Computed values

[hybrid DFT (HSE06)] COSc6Zn2 (Fm-3m, cubic): Debye temperature Θ_D from the average sound velocity = 576.0 K
[DFT (PBEsol)] Au3RbSi (R3m, rhombohedral): V/N = 22.7 Å³ per atom
[DFT (LDA)] Al2InN3 (P-3m1, trigonal): calculated E_g (direct) = 3.031 eV
[PET-MAD-S 1.6 (machine-learned potential)] BIn2Ir2 (Immm, orthorhombic): heat of formation = -0.35 eV per atom
[DFT (r2SCAN)] Ge2O8TiZr (C222, orthorhombic): minimum optical phonon frequency ω_min at the Γ point (imaginary modes negative) = 119.3 cm-1, mean phonon thermal conductivity κ_ph at a temperature of 300 K = 10.60 W m⁻¹ K⁻¹, orientation-averaged phonon thermal conductivity at room temperature for isotopically pure material = 10.70 W m⁻¹ K⁻¹
[DFT (PBEsol)] BeCdS4Zn2 (R3m, rhombohedral) (remark: without LO-TO splitting): maximum zone-center phonon frequency (no LO-TO splitting) = 597 cm-1
[DFT (PBEsol)] magnesium aluminum oxide spinel: maximum zone-centre phonon frequency ω_max of the modelled cell = 746.0 cm-1
[HSE06+D3(BJ)] CN6O (Pnma, orthorhombic), P = 4 GPa: calculated E_g (direct) = 4.795 eV
[DFT (PBEsol)] CdMg2O5Zn2 (I-4m2, tetragonal) (remark: doubtful): orientationally averaged electronic relative permittivity ε_r,∞ = 4.428, direction-averaged n(0) = 2.104
[DFT (PBEsol)] AlNbNiRu (F-43m, cubic): density of states within about 0.2 eV of the Fermi energy = 0.989 states/eV per atom, mean carrier speed at the Fermi energy = 2.854 10⁵ m/s, G_Hill = 35.60 GPa, Young's modulus (Voigt–Reuss–Hill average) = 101.2 GPa, elastic constant C11 = 224.1 GPa, elastic constant C12 = 213.6 GPa
[rVV10] S4Se6Sn4Ti (P3m1, trigonal), P = 4 GPa (remark: without LO-TO splitting): maximum zone-center phonon frequency (no LO-TO splitting) = 321 cm-1
[AM05] CdMg4O5 (C2/m, monoclinic), constrained to the Mg4ZnO5 lattice: calculated electronic band gap = 3.18 eV
[DD-r²SCANH] HfO4Sn (Cmmm, orthorhombic), -3% equibiaxial strain in (001): calculated electronic band gap = 5.31 eV
[rMGGAC] Ga2GeN4Zn (Pmm2, orthorhombic), constrained to the ZnGa2SnN4 lattice: calculated E_g (direct) = 0.836 eV; vs measured: unstrained Ga2GeN4Zn (alloy, P63mc): band gap 3.02 eV
[hybrid DFT (HSE06)] Ni3Cu2Pt (C2/m) (remark: doubtful): heat of formation = -0.14 eV per atom
[PET-OMat-S (machine-learned potential)] Na2HfAs2 (P-3m1): heat of formation = -0.57 eV per atom
[DFT (r2SCAN)] AgCdCuSc (F-43m, cubic), constrained to the ScAgCuIn lattice (remark: without LO-TO splitting): maximum zone-center phonon frequency (no LO-TO splitting) = 211 cm-1
[hybrid DFT (HSE06)] Al4Pt (R-3m, rhombohedral), constrained to the NiAl4 lattice: calculated electronic band gap = 0.00 eV
[r²SCAN+D3(BJ)-ATM] BeMg3S4 (Cm, monoclinic) (remark: doubtful: it includes the strain energy of another functional's geometry): heat of formation = -1.54 eV per atom
[CHGNet 0.3.0 (machine-learned potential)] Ge3Y (Cmcm, orthorhombic), uniaxial strain ε = -1% along [010]: V/N = 21.1 Å³ per atom
[BEEF-vdW] Br2K3N4Na (Cm, monoclinic), constrained to the K3NaN4Cl2 lattice: density of states within about 0.2 eV of the Fermi energy = 0.540 states/eV per atom
[PET-OMat-S+D3(BJ) (machine-learned potential)] BeZn7S5Se3 (P3m1): minimum optical phonon frequency ω_min at the Γ point (imaginary modes negative) = 30.34 cm-1, mean phonon thermal conductivity κ_ph at a temperature of 300 K = 13.04 W m⁻¹ K⁻¹, κ_L (⊥ c, 300 K) = 14.63 W m⁻¹ K⁻¹, lattice thermal conductivity parallel to c (300 K) = 9.847 W m⁻¹ K⁻¹, orientation-averaged phonon thermal conductivity at room temperature for isotopically pure material = 13.67 W m⁻¹ K⁻¹
[DFT (r2SCAN)] F4MgRbTl (I4mm, tetragonal): ε_s = 13.6
[r²SCAN+D3(BJ)] STeV (P-6m2, hexagonal): minimum optical phonon frequency ω_min at the Γ point (imaginary modes negative) = 31.06 cm-1
[DFT (LDA)] CoGaHfRu (F-43m, cubic): V/N = 13.7 Å³ per atom
[DFT (r2SCAN)] Sc2ZnSnO6 (R3), -1% uniaxial strain along [0001] (remark: without LO-TO splitting): maximum zone-center phonon frequency (no LO-TO splitting) = 652 cm-1
[DFT (r2SCAN)] Br6CdCsSc (P312, trigonal) (remark: without LO-TO splitting): maximum zone-center phonon frequency (no LO-TO splitting) = 253 cm-1
[rVV10] S3TeTi2 (Pmn21, orthorhombic): minimum optical phonon frequency ω_min at the Γ point (imaginary modes negative) = 14.22 cm-1
[DFT (r2SCAN)] CaLaZn4 (F-43m): V/N = 20.3 Å³ per atom
[r²SCAN+D3(BJ)-ATM] ZnZrO3 (zinc zirconate) (Pnma, orthorhombic): V/N = 11.4 Å³ per atom
[DFT (LDA)] rutile germanium oxide (P42/mnm, tetragonal), uniaxial strain ε = +1% along [110] (remark: without LO-TO splitting): maximum zone-center phonon frequency (no LO-TO splitting) = 832 cm-1; vs measured: unstrained GeO2 (rutile, P42/mnm): highest zone-centre phonon 870 cm⁻¹ (single crystal, B2g, Raman)
[DFT (LDA)] CMo2N3Ta2 (Pm, monoclinic): calculated electronic band gap = 0.00 eV